{"formula": "trigonal ZrMo2S8 (zirconium molybdenum sulfide)", "sg": "P-3m1", "xc": "HSE06+D3(BJ)", "calculated smallest direct gap [eV]": 1.145}
{"formula": "CaCr2O5", "sg": "P21/m", "xc": "hybrid DFT (HSE06)", "remark": "not the ground state; doubtful", "calculated smallest direct gap [eV]": 1.138}
{"formula": "A15 Mo3Al", "sg": "Pm-3n", "xc": "MN12-SX", "calculated band gap [eV]": 0.00, "lab value": "band gap 0 eV (a metal, no gap)"}
{"formula": "hexagonal CaPdAs (calcium palladium arsenide)", "sg": "P-6m2", "xc": "DFT (PBEsol)", "density of states within about 0.2 eV of the Fermi level [states/eV per atom]": 0.439, "mean Fermi velocity [10⁵ m/s]": 6.329, "shear modulus (Hill average) [GPa]": 29.96, "Young's modulus (Hill average) [GPa]": 78.89, "elastic constant C11 [GPa]": 164.1, "elastic constant C12 [GPa]": 96.21}
{"formula": "tetragonal intermetallic Fe7Co5PtNi", "sg": "P4mm", "xc": "PET-OMat-S (machine-learned potential)", "lowest optical phonon at the zone centre (negative if imaginary) [cm⁻¹]": 49.08}
{"formula": "beta-tungsten oxide (W10O29)", "case": "applied [001]–[010] shear of +3.6%", "xc": "hybrid DFT (HSE06)", "remark": "doubtful: the cell isn't fully relaxed", "calculated band gap [eV]": 0.00}
{"formula": "CuS2TaO7", "sg": "Cmcm", "xc": "r2SCAN+D3(BJ)", "energy of formation [eV per atom]": -1.64}
{"formula": "orthorhombic Si13C", "sg": "Imm2", "case": "under 5 GPa pressure", "xc": "MACE-MPA-0 (machine-learned potential)", "volume [Å³ per atom]": 17.9}
{"formula": "tetragonal Sr2Zn3Ga4Si (strontium zinc gallium silicide)", "sg": "P-4m2", "case": "under biaxial strain of -1.6% in the (001) plane", "xc": "DFT (r2SCAN)", "mean in-plane stress, positive in tension [GPa]": -1.329}
{"formula": "hexagonal intermetallic Co5Al", "sg": "P-62m", "case": "under biaxial strain of +1% in the (0001) plane", "xc": "DFT (PBEsol)", "net moment [μB per atom]": 1.12}
{"formula": "hexagonal WSSe", "sg": "P-6m2", "case": "under biaxial strain of -0.5% in the (0001) plane", "xc": "r2SCAN+D3(BJ)", "volume [Å³ per atom]": 19.0}
{"formula": "cubic RbFeCl3 (rubidium iron chloride)", "sg": "Pm-3m", "case": "uniaxial strain ε = -0.75% along [001]", "xc": "LDA+U", "largest spin moment on one atom [μB]": 3.588, "lab value": "unstrained RbFeCl3 (P63/mmc): ordered moment 2 μB (for Fe, 1.6 K, neutron powder diffraction)"}
{"formula": "Sc4Ag2PdAl", "sg": "R-3m", "xc": "SevenNet-0 (machine-learned potential)", "volume [Å³ per atom]": 19.5}
{"formula": "tetragonal Rb4HfSe4 (rubidium hafnium selenide)", "sg": "I-42m", "case": "+2.25% biaxial strain parallel to (001), zero out-of-plane strain", "xc": "hybrid DFT (HSE06)", "calculated smallest direct gap [eV]": 3.012, "energy relative to the unstrained cell [meV/atom]": 3.611, "mean in-plane stress, positive in tension [GPa]": 0.492}
{"formula": "hexagonal intermetallic TiAuAl", "sg": "P6_3/mmc", "case": "under biaxial strain of +0.75% in the (10-10) plane", "xc": "MS-PBEl", "density of states within about 0.2 eV of the Fermi level [states/eV per atom]": 0.866, "energy relative to the unstrained cell [meV/atom]": 1.289, "mean in-plane stress, positive in tension [GPa]": 1.767}
{"formula": "triclinic C16H10ZnN4O2", "sg": "P-1", "case": "under 4 GPa pressure", "xc": "N12", "hole mass (harmonic mean over directions) [m_e]": 1.877}